Calculated properties

formula  symmetry  functional  maximum percentage of non-O, non-H atoms lost to dissolution or gas evolution at pH 7 from −0.7 to 0.7 V [%]  V(O-containing solid products)/V(parent) at maximum ΔG_pbx over −0.7 to 0.7 V, pH 7  worst-case Pourbaix instability (pH = 7, E = −0.7 to 0.7 V) [eV per atom]
orthorhombic bismuth(III) selenide  Pnma, no. 62  a Pourbaix diagram (r²SCAN+rVV10, with tabulated energies of ions and oxides)  60  0.0  0.82
Tl2HgSnSe4  I-42m, no. 121  a Pourbaix diagram (r²SCAN+rVV10, with tabulated energies of ions and oxides)  75  0.0  0.61
Tl2Hg3Te4  C2/c, no. 15  a Pourbaix diagram (r²SCAN, with tabulated energies of ions and oxides)  67  0.0  0.38
La4O4Se3  Amm2, no. 38  a Pourbaix diagram (r²SCAN+rVV10, with tabulated energies of ions and oxides)  100  0.0  0.53